{"compound": "RbH", "space_group": "Pm-3m", "method": "DD-RSH-CAM with spin-orbit coupling", "calculated band gap [eV]": 4.8, "experimental value": "RbH (Fm-3m): band gap = 4.91 eV (powder, optical transmission)"}